HSE06 run on Y3N2Br3 [C2/m] finished: formation energy = -1.93 eV per atom
r²SCAN+rVV10 run on α-silver(II) fluoride finished: formation energy = -1.34 eV per atom [experiment: formation enthalpy -360.1 kJ/mol (at 298 K, from a thermochemical table)]
r2SCAN run on BaMn₇O₁₂ [Pm] finished: formation energy = -2.15 eV per atom
r2SCAN run on FeClF₂ [P4₂/mnm] finished: formation energy = -2.08 eV per atom